Calculated properties

* Au4PbSiSb4 (Amm2): PBEsol unit cell dimension a 14.11 Å, lattice parameter b 3.104 Å, c lattice constant 11.39 Å, theoretical density 10.05 g/cm^3, mean distance to the closest neighbouring atom 2.641 Å
* Hg2STe (P-4m2, no. 115), +1% uniaxial deformation along [001]: PBEsol unit cell dimension a 4.377 Å, c lattice constant 6.246 Å, theoretical density 7.785 g/cm^3, mean distance to the closest neighbouring atom 2.644 Å, smallest first-neighbour distance of mercury 2.595 Å, distance from Hg to its farthest first-shell neighbor 2.788 Å
* NaZnO4 (P2/m, no. 10): PBEsol unit cell dimension a 3.952 Å, lattice parameter b 3.167 Å, c lattice constant 5.132 Å, theoretical density 3.942 g/cm^3, mean distance to the closest neighbouring atom 1.668 Å, conventional unit-cell parameter β 92.16 °
* CaSrSn2O6 (P4/mmm), at 3 GPa: PBE unit cell dimension a 4.062 Å, c lattice constant 8.123 Å, theoretical density 5.712 g/cm^3, mean distance to the closest neighbouring atom 2.194 Å, mean bond length between the Sn site and its 6 nearest neighbours 2.031 Å
* SrPbZr2O6 (I-42m, no. 121), -1.5% (001) biaxial strain: PBEsol unit cell dimension a 5.667 Å, c lattice constant 8.427 Å, theoretical density 7.036 g/cm^3, mean distance to the closest neighbouring atom 2.178 Å, smallest first-neighbour distance of strontium 2.550 Å, distance from Sr to its farthest first-shell neighbor 2.833 Å
* NbW2MoSe8 (Pmm2, no. 25), -2.25% (010) biaxial strain: PBE+D3(BJ) unit cell dimension a 3.243 Å, lattice parameter b 12.75 Å, c lattice constant 5.618 Å, theoretical density 8.494 g/cm^3, mean distance to the closest neighbouring atom 2.528 Å, smallest first-neighbour distance of molybdenum 2.522 Å
* LiCoF4 (P21/c, no. 14): PBE+U unit cell dimension a 5.505 Å, lattice parameter b 4.741 Å, c lattice constant 5.621 Å, conventional unit-cell parameter β 114.6 °; vs experimental value: a = 5.435, b = 4.653, c = 5.539 Å (170 K, neutron powder diffraction, on the paper's own axes)
* Sc2InN3 (C2/m, no. 12), -2.4% (001) biaxial strain: LDA unit cell dimension a 10.28 Å, lattice parameter b 3.109 Å, c lattice constant 9.138 Å, theoretical density 6.186 g/cm^3, mean distance to the closest neighbouring atom 2.181 Å, smallest first-neighbour distance of nitrogen 2.158 Å
* In4Sn (C2/m, no. 12): PBE unit cell dimension a 5.622 Å, lattice parameter b 3.540 Å, c lattice constant 13.68 Å, theoretical density 7.052 g/cm^3, mean distance to the closest neighbouring atom 3.303 Å, conventional unit-cell parameter β 90.95 °
* Al4Zr2C5 (R-3m, no. 166), +0.75% (0001) biaxial strain: r2SCAN unit cell dimension a 3.366 Å, c lattice constant 40.88 Å, theoretical density 4.352 g/cm^3, mean distance to the closest neighbouring atom 2.097 Å, smallest first-neighbour distance of aluminum 1.934 Å, distance from Al to its farthest first-shell neighbor 2.150 Å
* TiO2-II (Pbcn), -2% uniaxial strain along [010]: PBE unit cell dimension a 4.619 Å, lattice parameter b 5.464 Å, c lattice constant 4.949 Å, theoretical density 4.247 g/cm^3, mean distance to the closest neighbouring atom 1.882 Å, smallest first-neighbour distance of titanium 1.882 Å; vs experimental value: TiO2 (Pbcn): a = 4.531, b = 5.501, c = 4.906 Å (powder, on the paper's own axes); unstrained TiO2 (columbite TiO2-II, Pbcn): density 4.33 g/cm³
* AlB5N6 (P3m1, no. 156): r2SCAN+D3(BJ) unit cell dimension a 2.555 Å, c lattice constant 21.96 Å, theoretical density 2.208 g/cm^3, mean distance to the closest neighbouring atom 1.514 Å
* Ti2Si2N4SO (Cm, no. 8), -0.5% (001) biaxial strain: PBE unit cell dimension a 5.309 Å, lattice parameter b 9.806 Å, c lattice constant 5.196 Å, theoretical density 3.186 g/cm^3, mean distance to the closest neighbouring atom 1.793 Å, smallest first-neighbour distance of titanium 1.866 Å
* SnSiC2 (P3m1, no. 156), -0.75% (0001) biaxial strain: PBEsol unit cell dimension a 3.290 Å, c lattice constant 5.497 Å, theoretical density 5.505 g/cm^3, mean distance to the closest neighbouring atom 1.947 Å, smallest first-neighbour distance of tin 2.088 Å, distance from Sn to its farthest first-shell neighbor 2.194 Å
* Pd3Ni3GeSi2 (P-6), at 8 GPa: PBEsol unit cell dimension a 6.079 Å, c lattice constant 3.418 Å, theoretical density 9.476 g/cm^3, mean distance to the closest neighbouring atom 2.341 Å, smallest first-neighbour distance of nickel 2.288 Å, distance from Ni to its farthest first-shell neighbor 2.324 Å
* LuBa2Cu3O6 (P4/mmm), -1% biaxial strain in the (110) plane: r2SCAN unit cell dimension a 3.814 Å, c lattice constant 11.81 Å, theoretical density 7.116 g/cm^3, mean distance to the closest neighbouring atom 2.056 Å, smallest first-neighbour distance of copper 1.792 Å, distance from Cu to its farthest first-shell neighbor 1.915 Å; vs experimental value: unstrained LuBa2Cu3O6 (P4/mmm): a = 3.84, c = 11.841 Å (diffraction)
* NaLaSn2O6 (I-42m): PBEsol unit cell dimension a 5.603 Å, c lattice constant 8.202 Å, theoretical density 6.388 g/cm^3, mean distance to the closest neighbouring atom 2.144 Å
* ZrPtSe4 (P2/m, no. 10): PBE+D3(BJ) unit cell dimension a 5.892 Å, lattice parameter b 3.753 Å, c lattice constant 6.039 Å, theoretical density 7.499 g/cm^3, mean distance to the closest neighbouring atom 2.583 Å, conventional unit-cell parameter β 92.97 °
* HfTiV4H8 (I-4, no. 82), at p = 8 GPa: r2SCAN unit cell dimension a 5.221 Å, c lattice constant 7.673 Å, theoretical density 6.957 g/cm^3, mean distance to the closest neighbouring atom 1.794 Å, smallest first-neighbour distance of hafnium 1.989 Å, distance from Hf to its farthest first-shell neighbor 2.008 Å
* RbLiTa2O6 (Fm-3m, no. 225), at p = 5 GPa: PBEsol unit cell dimension a 7.903 Å, theoretical density 7.404 g/cm^3, mean distance to the closest neighbouring atom 2.139 Å, smallest first-neighbour distance of lithium 2.794 Å, distance from Li to its farthest first-shell neighbor 2.794 Å, volume change -2.287 %
* TaNbO5 (Pm, no. 6), -1% (001) biaxial strain: PBEsol unit cell dimension a 3.802 Å, lattice parameter b 3.816 Å, c lattice constant 6.823 Å, theoretical density 6.179 g/cm^3, mean distance to the closest neighbouring atom 1.906 Å, smallest first-neighbour distance of oxygen 1.867 Å
* cubic K2SnBr6 (Fm-3m): r2SCAN unit cell dimension a 10.63 Å, theoretical density 3.734 g/cm^3, mean distance to the closest neighbouring atom 2.870 Å; vs experimental value: a = 10.48 Å (K2PtCl6 type); K2SnBr6 (phase not stated): density 3.783 g/cm³
* CoNi7Ge4Si4 (Pm), +1% biaxial strain in the (010) plane: r2SCAN unit cell dimension a 5.233 Å, lattice parameter b 3.319 Å, c lattice constant 11.58 Å, theoretical density 7.202 g/cm^3, mean distance to the closest neighbouring atom 2.294 Å, smallest first-neighbour distance of silicon 2.247 Å
* CsKNO8I (I-4m2, no. 119), +2.4% uniaxial deformation along [110]: PBE unit cell dimension a 5.870 Å, c lattice constant 13.71 Å, theoretical density 3.102 g/cm^3, mean distance to the closest neighbouring atom 1.817 Å, smallest first-neighbour distance of cesium 3.217 Å, distance from Cs to its farthest first-shell neighbor 3.488 Å
* zeta phase FeZn13: PBEsol unit cell dimension a 10.57 Å, lattice parameter b 7.411 Å, c lattice constant 5.011 Å, theoretical density 7.808 g/cm^3, mean distance to the closest neighbouring atom 2.527 Å, conventional unit-cell parameter β 101.1 °; vs experimental value: a = 13.408, b = 7.605, c = 5.074 Å (X-ray diffraction, on the paper's own axes), density 7.18 g/cm³ (monoclinic)
* InGa4As5 (I-4m2), -1% biaxial strain in the (110) plane: PBEsol unit cell dimension a 4.059 Å, c lattice constant 28.50 Å, theoretical density 5.433 g/cm^3, mean distance to the closest neighbouring atom 2.466 Å, smallest first-neighbour distance of indium 2.590 Å, distance from In to its farthest first-shell neighbor 2.590 Å
* Cd2Bi2S4IBr (Cm), +3.6% biaxial strain in the (001) plane: r2SCAN unit cell dimension a 13.73 Å, lattice parameter b 4.217 Å, c lattice constant 9.535 Å, theoretical density 5.893 g/cm^3, mean distance to the closest neighbouring atom 2.646 Å, smallest first-neighbour distance of cadmium 2.548 Å
* BeZnO2 (P3m1, no. 156): PBE unit cell dimension a 2.971 Å, c lattice constant 5.013 Å, theoretical density 4.609 g/cm^3, mean distance to the closest neighbouring atom 1.733 Å, smallest first-neighbour distance of zinc 1.946 Å, distance from Zn to its farthest first-shell neighbor 1.970 Å
* PbCdSe2 (R3m, no. 160): PBEsol unit cell dimension a 4.336 Å, c lattice constant 24.25 Å, theoretical density 6.026 g/cm^3, mean distance to the closest neighbouring atom 2.708 Å, smallest first-neighbour distance of selenium 2.635 Å, distance from Se to its farthest first-shell neighbor 2.864 Å
* PbMgFeH6 (F-43m), at 8 GPa: PBEsol unit cell dimension a 6.665 Å, theoretical density 6.581 g/cm^3, mean distance to the closest neighbouring atom 1.756 Å, smallest first-neighbour distance of hydrogen 1.585 Å, distance from H to its farthest first-shell neighbor 1.585 Å, volume change -9.637 %
* Fe5Pt2Ni3 (P4/mmm, no. 123), -1% (001) biaxial strain: PBEsol unit cell dimension a 2.566 Å, c lattice constant 17.93 Å, theoretical density 11.89 g/cm^3, mean distance to the closest neighbouring atom 2.508 Å, smallest first-neighbour distance of platinum 2.566 Å, distance from Pt to its farthest first-shell neighbor 2.657 Å
* HgPSe2 (R-3m, no. 166), at p = 0.5 GPa: PBE unit cell dimension a 3.860 Å, c lattice constant 20.61 Å, theoretical density 7.297 g/cm^3, mean distance to the closest neighbouring atom 2.737 Å, smallest first-neighbour distance of phosphorus 2.651 Å, distance from P to its farthest first-shell neighbor 2.651 Å